| crystal | symmetry | case | functional | remark | result | experiment |
|---|---|---|---|---|---|---|
| SiC (silicon carbide) | P6$_3$/mmc | - | PET-OMat-S (machine-learned potential) | - | volume 8.5 Å³/atom | SiC (R3m): volume 10.35 Å³/atom (diffraction) |
| ThV2H2 | P6/mmm | - | r2SCAN | - | volume 12.7 Å³/atom | - |
| SrLaGaO4 | I4mm | -1% biaxial strain in the (100) plane | PBEsol | without LO-TO splitting | highest zone-center phonon 683 cm-1 | unstrained SrLaGaO4 (alloy, I4/mmm): highest zone-centre phonon 663.2 cm⁻¹ (300 K, infrared reflectance fit) |
| TiNi (nitinol) | P4/nmm | (001) biaxial strain, ε = +2% | optB86b-vdW | - | calculated band gap 0.00 eV | unstrained TiNi (austenite, Pm-3m): band gap 0 eV (metallic, no gap) |
| NiPtMn$_2$ | Pmmm | (001) biaxial strain, ε = +0.5% | LDA | doubtful | density of states within about 0.2 eV of the Fermi level 1.337 states/eV per atom; mean Fermi velocity 2.150 10⁵ m/s; energy relative to the unstrained cell 0.947 meV/atom; mean in-plane stress, positive in tension 2.894 GPa | - |
| Fe$_2$BaTe$_3$ | Cmcm | - | LDA | - | calculated band gap 0.00 eV | - |
| Mg3GeO4 | Cm | - | rev-vdW-DF2 | - | volume 10.9 Å³/atom | - |
| PbSnSSe | Pm | -2.25% uniaxial deformation along [010] | LDA | doubtful: the gap is so narrow that the bands may be inverted | electron effective mass 0.13 m_e | - |
| BiSbS3 | R3m | - | PBE+D3 | - | lowest optical phonon at the zone centre (negative if imaginary) 51.01 cm⁻¹ | - |
| Ge$_2$BiSb$_3$S$_8$ | C222 | - | PBE | - | volume 24.3 Å³/atom | - |
| AgGeAs | P4$_2$/mmc | - | PET-OMAD-S (machine-learned potential) | - | shear modulus (Hill average) 12.85 GPa; Young's modulus (Hill average) 36.22 GPa; elastic constant C11 137.9 GPa; elastic constant C12 42.78 GPa; elastic constant C13 38.67 GPa; elastic constant C33 95.76 GPa | - |
| Pb$_2$CGe | R3m | - | PBEsol | - | formation energy 1.02 eV/atom | - |
| Ga7P4Sb3 | Cm | - | PBE | - | shortest distance from Sb to its first shell of neighbours 2.609 Å; longest distance from Sb to its first shell of neighbours 2.685 Å | - |
| cubic Laves phase Pd$_2$Ca | - | - | r2SCAN | - | lattice constant a 7.680 Å; density 7.417 g/cm³; mean distance to the nearest neighbour 2.872 Å; shortest distance from Pd to its first shell of neighbours 2.715 Å; longest distance from Pd to its first shell of neighbours 2.715 Å | a = 7.665 Å (powder) |
| TiHfSr$_2$O$_6$ | Amm2 | - | rSCAN | doubtful: it includes the strain energy of another functional's geometry | formation energy -3.60 eV/atom | - |
| rutile SnO2 | P42/mnm | - | PBE | - | formation energy -1.64 eV/atom | formation enthalpy -581 kJ/mol (tetragonal, 293 K) |
| FeLuO$_3$ | P6$_3$cm | -0.8% uniaxial deformation along [0001] | PBE | doubtful | density of states within about 0.4 eV of the Fermi level 0.518 states/eV per atom; spin polarisation near the Fermi level -9.88 % | - |
| CuPt$_2$Co | I$\bar{4}$m2 | - | EAM (force field) | - | volume 12.8 Å³/atom | - |
| A15 trivanadium silicide | Pm$\bar{3}$n | - | PW91 | doubtful: the average over energy may be far from the value at the Fermi level itself, and can even change the other way | density of states within about 0.2 eV of the Fermi level 1.522 states/eV per atom | - |
| La2PbSnO6 | R-3 | -1% biaxial strain in the (0001) plane | PBEsol | - | energy relative to the unstrained cell 2.941 meV/atom; mean in-plane stress, positive in tension -2.778 GPa | - |
| CuY | Pm$\bar{3}$m | - | PBEsol | - | lattice constant a 3.429 Å; density 6.281 g/cm³; mean distance to the nearest neighbour 2.969 Å | a = 3.476 Å (CsCl type, 298 K) |
| SnCsI$_2$Br perovskite | P4/mmm | ordered variant in P4/mmm | SevenNet-0+D3(BJ) (machine-learned potential) | - | volume 44.2 Å³/atom | - |
| ordered GaTe$_{0.5}$Se$_{0.5}$ | - | 2D slab, uniaxially strained in-plane by -1%, normal to a shortest lattice vector | LDA | doubtful | ionization potential 5.61 eV | - |
| monoclinic silver orthovanadate | - | (001) biaxial strain, ε = -0.75% | PBEsol | - | calculated smallest direct gap 1.102 eV | - |
| In$_3$Cu$_2$ | C2/m | - | PBEsol+D3(BJ) | - | density of states within about 0.2 eV of the Fermi level 0.358 states/eV per atom | - |
| ordered CdI$_{1.5}$Cl$_{0.5}$ | R$\bar{3}$m | (0001) biaxial strain, ε = +1.6% | vdW-DF-cx | - | energy relative to the unstrained cell 2.900 meV/atom; mean in-plane stress, positive in tension 0.849 GPa | - |
| WSeS (tungsten sulfoselenide) | - | 2D slab | PBEsol+SOC | doubtful | electron affinity 3.70 eV | - |
| Cs2AuBiBr6 | P4/mmm | at 3 GPa | PBEsol | - | calculated band gap 0.00 eV | - |
| YAl2BN4 | Pm | in the ScAl2BN4 lattice | PBE | - | electron effective mass 0.65 m_e | - |
| WMoSe3Te | P3m1 | - | SCAN | doubtful: it includes the strain energy of another functional's geometry | formation energy -0.45 eV/atom | - |
| TiMoN2 | R-3m | - | LAK | - | density of states within about 0.2 eV of the Fermi level 0.509 states/eV per atom; mean Fermi velocity 5.374 10⁵ m/s | - |
| ZnIn$_2$S$_4$ (zinc indium sulfide) | Ama2 | - | PET-OMat-S (machine-learned potential) | - | formation energy -0.63 eV/atom | - |